Calculations on ZrMo2WTe8 [Pm, No. 6] with optB88-vdW (remark: doubtful: it includes the strain energy of another functional's geometry) yield a formation energy of -0.24 eV per atom.
Calculations on a neutral missing O atom (site 2 of 3) in BaSnP2O8 [C2/m, No. 12] (36-atom cell, chemical potentials of the pure elements) with revPBE (remark: doubtful: it includes the strain energy of another functional's geometry) yield a formation energy of 3.37 eV.
Calculations on a (001)-oriented surface of niningerite (MgS) (7.8-Å-thick slab) with HSE06@PBE yield an electron affinity of 2.36 eV.
Calculations on VCoSi [F-43m, No. 216] with LDA (remark: doubtful: it includes the strain energy of another functional's geometry) yield a formation energy of -0.62 eV per atom.
Calculations on Zr replacing Sc in ScAl3O6 [R3, No. 146] (site fraction 1/4) with LAK yield a net spin moment of the cell of 1 μB and a largest spin moment on one atom of 0.544 μB.
With PBEsol, we obtain for the (010) surface of InGaAlSb3 [Imm2] (6.7 Å film) (remark: doubtful) a work function of 4.66 eV.
Calculations on the rutile-type SiO2 (001) surface (6.7-Å-thick slab) with LDA yield a theoretical band gap of 2.51 eV. Experiment gives bulk SiO2 (P42/mnm) an optical gap of 8.75 eV (single crystal, 290 K, optical absorption threshold).
With r²SCAN, we obtain for Sn substituting for P (site 2 of 5) in Ga4Al4P5As3 [Cm] (1 in 10) a substitution energy of 2.68 eV.
Calculations on the InGaN2 (110) surface [I-42d, No. 122] (3.4-Å-thick slab) with PBEsol yield an ionization potential of 5.54 eV.
With r²SCAN, we obtain for Si5C4Ge [Cm, No. 8] a lattice constant a of 5.573 Å, a lattice constant b of 16.44 Å and a lattice constant c of 3.159 Å.
With PBE, we obtain for the rutile SnO2 (100) surface [P42/mnm, No. 136] (4.8-Å-thick slab) a theoretical band gap of 1.75 eV. Experiment gives bulk SnO2 (P42/mnm) a band gap of 3.6 eV (300 K, optical).
Calculations on Pb replacing Al in Al4As3P [P-43m, No. 215] (site fraction 1/16) with r²SCAN yield a lattice constant a of 5.673 Å, a mean distance from the doped site to its 4 nearest neighbours of 2.744 Å and a change in volume per atom of 2.618 %.
With PBE, we obtain for Hf4CP4 [I4/mmm, No. 139] (remark: doubtful: it includes the strain energy of another functional's geometry) a formation energy of -0.60 eV per atom.
With PBE, we obtain for O replacing F in KNaGeF6 [F-43m, No. 216] (with 16.7% oxygen) a lattice constant a of 8.345 Å, a mean distance from the doped site to its nearest neighbour of 1.863 Å and a change in volume per atom of 2.042 %.
With PBEsol, we obtain for a neutral Li-on-Bi antisite defect in Li2BiSbO6 [R3, No. 146] (40-atom cell, chemical potentials of the pure elements) a formation energy of 5.27 eV.
With rev-vdW-DF2, we obtain for the PbSnSSe (11-20) surface [R3m, No. 160] (8.4-Å-thick slab) an ionization potential of 4.65 eV.
With HSE06@PBE, we obtain for Ga replacing Hg in a sheet of HgSO4 (site fraction 1/4) (remark: doubtful) a theoretical widest gap near the Fermi level of 1.881 eV.
Calculations on Ge4SnSiN8 [Pm, No. 6] with PBEsol yield a volume of 12.7 Å³ per atom.
With HSE06@PBE, we obtain for the MgHgZnS3 (11-20) surface [P3m1, No. 156] (7.9-Å-thick slab) a theoretical smallest direct gap of 2.849 eV.
With r²SCAN, we obtain for a neutral Si vacancy (next to 5 Si, 3 Ta and 2 W) in TaWSi4 [Cmmm] (36-atom cell) a density of states within about 0.4 eV of the Fermi level of 0.315 states/eV per atom.
With PET-OMAD-S (machine-learned potential), we obtain for a neutral missing Ru atom in BiRuO3 [R3c, No. 161] (30-atom cell, chemical potentials of the pure elements) a formation energy of -0.70 eV.
With PET-MAD-S 1.6+D3(BJ) (machine-learned potential), we obtain for a 2D sheet of TlGaS2 [P3m1, No. 156] (4 layers thick) a cleavage energy of 0.34 J/m².
Calculations on Sb8SeS11 [Pm, No. 6] with r2SCAN+D3(BJ) yield a theoretical band gap of 1.29 eV.
With PET-MAD-S 1.6+D3(BJ) (machine-learned potential), we obtain for Ti3F6Br5Cl [C2, No. 5] a highest zone-centre vibration of the computed cell of 568.1 cm⁻¹.